compound & symmetry & case & theory & remark & result & lab value \\
\hline
CdGePSb & R3m, no. 160 & same cell size and shape as CdGePAs & DFT-r2SCAN & doubtful & density of electronic states g(E) within roughly 0.2 eV on either side of the Fermi level 0.479 states/eV per atom & - \\
Pd4Se & P-42_1c, no. 114 & ε_[001] = +1%, uniaxial & DFT-r2SCAN & - & density of electronic states g(E) within roughly 0.2 eV on either side of the Fermi level 0.462 states/eV per atom; E(ε) − E(0) 0.387 meV atom⁻¹; uniaxial stress (tension positive) 0.728 GPa & - \\
HfNbCN & P4/mmm, no. 123 & - & DFT-PBE & - & density of electronic states g(E) within roughly 0.2 eV on either side of the Fermi level 0.369 states/eV per atom; mean magnitude of the group velocity on the Fermi surface 7.671 10⁵ m/s & - \\
Ag & Fm-3m & +3.6% uniaxial strain along [110], other dimensions held & SCAN & doubtful: the differences between the cells may be largely numerical noise or rounding & density of electronic states g(E) within roughly 0.2 eV on either side of the Fermi level 0.273 states/eV per atom; mean magnitude of the group velocity on the Fermi surface 14.38 10⁵ m/s & - \\
B2 TiCo & - & ε_[111] = -1.5%, uniaxial & LDA (VWN) & doubtful & density of electronic states g(E) within roughly 0.2 eV on either side of the Fermi level 1.384 states/eV per atom; mean magnitude of the group velocity on the Fermi surface 3.192 10⁵ m/s & - \\
AgCu2Sb & F-43m & at 6 GPa & SCAN & - & density of electronic states g(E) within roughly 0.2 eV on either side of the Fermi level 0.273 states/eV per atom; mean magnitude of the group velocity on the Fermi surface 6.288 10⁵ m/s & - \\
TaMoGeSi3 & Amm2, no. 38 & - & DFT-PBEsol & - & density of electronic states g(E) within roughly 0.2 eV on either side of the Fermi level 0.267 states/eV per atom & - \\
TaP (tantalum phosphide) & P-6m2, no. 187 & - & PW91 & - & density of electronic states g(E) within roughly 0.2 eV on either side of the Fermi level 0.158 states/eV per atom & - \\
rock-salt hafnium monocarbide & Fm-3m, no. 225 & - & SCAN & - & density of electronic states g(E) within roughly 0.2 eV on either side of the Fermi level 0.126 states/eV per atom; Drude plasma energy ħω_p averaged over directions 3.638 eV; bulk resistivity × MFP, directional mean 27.92 10⁻¹⁶ Ω m² & - \\
CoPd & R-3m & +1% uniaxial strain along [0001] & DFT-PBE & - & density of electronic states g(E) within roughly 0.2 eV on either side of the Fermi level 1.071 states/eV per atom; mean magnitude of the group velocity on the Fermi surface 3.631 10⁵ m/s; near-E_F spin polarization -73.25 %; max. atomic spin moment m_s 1.971 μ_B & unstrained Co0.5Pd0.5 (alloy, Fm-3m): ordered moment = 1.97 μB (for Co, magnetic diffuse neutron scattering) \\
MoZrN2 & P4/mmm & - & RPBE & - & density of electronic states g(E) within roughly 0.2 eV on either side of the Fermi level 0.661 states/eV per atom; mean magnitude of the group velocity on the Fermi surface 4.700 10⁵ m/s & - \\
Zn2Al5 & C2/m, no. 12 & - & DFT (LDA) & - & density of electronic states g(E) within roughly 0.2 eV on either side of the Fermi level 0.373 states/eV per atom & - \\
HfSeTe & P-6m2 & on the lattice of MoSeTe & DFT-PBE & - & density of electronic states g(E) within roughly 0.2 eV on either side of the Fermi level 0.675 states/eV per atom & - \\
PtAg4 & Im-3m & on the lattice of PtHg4 & DFT-PBE & - & density of electronic states g(E) within roughly 0.2 eV on either side of the Fermi level 0.291 states/eV per atom & - \\
ZnPb3 & P6_3/mmc, no. 194 & - & DFT-r2SCAN & - & density of electronic states g(E) within roughly 0.2 eV on either side of the Fermi level 0.440 states/eV per atom; E − E(Fm-3m) -1.53 meV atom⁻¹ & - \\
MgHfZr2 & Pmm2 & at 4 GPa & DFT-PBEsol & - & density of electronic states g(E) within roughly 0.2 eV on either side of the Fermi level 1.081 states/eV per atom & - \\
PdNiSi4 & R-3m, no. 166 & - & DFT-r2SCAN & - & density of electronic states g(E) within roughly 0.2 eV on either side of the Fermi level 0.318 states/eV per atom & - \\
RuCoAl2 & I4/mmm, no. 139 & ε_[100] = +1%, uniaxial & revPBE & doubtful & density of electronic states g(E) within roughly 0.2 eV on either side of the Fermi level 0.505 states/eV per atom & - \\
MgPtAgGa & F-43m, no. 216 & at a pressure of 8 GPa & TPSS & - & density of electronic states g(E) within roughly 0.2 eV on either side of the Fermi level 0.298 states/eV per atom; mean magnitude of the group velocity on the Fermi surface 10.81 10⁵ m/s & - \\
Mn2CoGaN & P4/mmm, no. 123 & +6.75% [100]/[001] shear strain & DFT-PBEsol & - & density of electronic states g(E) within roughly 0.2 eV on either side of the Fermi level 0.876 states/eV per atom; near-E_F spin polarization -5.27 %; max. atomic spin moment m_s 1.672 μ_B & - \\
Ba2RuTaO6 & Fm-3m & - & DFT-r2SCAN & - & density of electronic states g(E) within roughly 0.2 eV on either side of the Fermi level 0.322 states/eV per atom; near-E_F spin polarization -99.82 %; max. atomic spin moment m_s 0.770 μ_B & - \\
CoNiSnSi & P4mm, no. 99 & - & DFT (LDA) & doubtful & density of electronic states g(E) within roughly 0.2 eV on either side of the Fermi level 0.533 states/eV per atom & - \\
Mg2ScSbO2 & I4/mmm, no. 139 & at a pressure of 4 GPa & DFT-r2SCAN & - & density of electronic states g(E) within roughly 0.2 eV on either side of the Fermi level 0.019 states/eV per atom & - \\
Cu2IrGa & Fm-3m, no. 225 & at a pressure of 10 GPa & DFT (LDA) & - & density of electronic states g(E) within roughly 0.2 eV on either side of the Fermi level 0.429 states/eV per atom; mean magnitude of the group velocity on the Fermi surface 7.060 10⁵ m/s & - \\
Nb5C2N3 & R-3m, no. 166 & biaxially strained by +1.2% in the (0001) plane & DFT-PBE & - & density of electronic states g(E) within roughly 0.2 eV on either side of the Fermi level 0.433 states/eV per atom & - \\
WMo2 & Fmmm, no. 69 & ε_[001] = +4.5%, uniaxial & DFT-PBE & - & density of electronic states g(E) within roughly 0.2 eV on either side of the Fermi level 0.580 states/eV per atom; mean magnitude of the group velocity on the Fermi surface 7.403 10⁵ m/s & - \\
CdSiPSb & R3m, no. 160 & - & RPBE & - & density of electronic states g(E) within roughly 0.2 eV on either side of the Fermi level 0.600 states/eV per atom; mean magnitude of the group velocity on the Fermi surface 3.676 10⁵ m/s & - \\
face-centered cubic copper & - & - & WC & - & density of electronic states g(E) within roughly 0.2 eV on either side of the Fermi level 0.308 states/eV per atom; mean magnitude of the group velocity on the Fermi surface 10.74 10⁵ m/s & - \\
TaVSe5 & I4mm & - & DFT-PBE & - & density of electronic states g(E) within roughly 0.2 eV on either side of the Fermi level 0.703 states/eV per atom & - \\
ZrNbTi2Si4 & Cmmm, no. 65 & - & optB88-vdW & - & density of electronic states g(E) within roughly 0.2 eV on either side of the Fermi level 0.577 states/eV per atom & - \\
TiRu2In & P4/mmm, no. 123 & - & WC & - & density of electronic states g(E) within roughly 0.2 eV on either side of the Fermi level 0.720 states/eV per atom; mean magnitude of the group velocity on the Fermi surface 3.096 10⁵ m/s & - \\
Ni (nickel) & Fm-3m, no. 225 & at a pressure of 6 GPa & DFT-PBE & - & density of electronic states g(E) within roughly 0.2 eV on either side of the Fermi level 1.642 states/eV per atom; mean magnitude of the group velocity on the Fermi surface 2.829 10⁵ m/s; near-E_F spin polarization -79.23 %; max. atomic spin moment m_s 0.620 μ_B; Drude plasma energy ħω_p averaged over directions 7.091 eV; bulk resistivity × MFP, directional mean 4.084 10⁻¹⁶ Ω m² & Ni (Fm-3m): product of resistivity and mean free path = 18.3 10⁻¹⁶ Ω m² (film, 295 K, by Fuchs' model, Fuchs-Sondheimer fit of resistivity against thickness); Ni (Fm-3m) at ambient pressure: ordered moment = 0.62 μB (for Ni, neutron scattering), plasma energy = 4.88 eV (Drude fit by eye to infrared optical constants) \\